Calculated properties

| crystal | symmetry | case | measured | functional | result |
|---|---|---|---|---|---|
| AlTaO4 | Cmmm | - | AlTaO4 (C2/m): volume = 11.73 Å³/atom (diffraction) | WC | mean atomic volume 10.4 Å³/atom |
| ordered InP0.5As0.5 | #115 | +3% (001) biaxial strain | - | LAK | mean atomic volume 29.0 Å³/atom |
| CrFeSTe | #156 | - | - | DFT (PBEsol) | formation energy per atom -0.15 eV atom⁻¹ |
| ordered Sn0.5Ge0.25Si0.25Te2 | #111 | - | - | SCAN | electronic DOS in a window of about ±0.4 eV centered on the Fermi energy 0.587 states/eV per atom |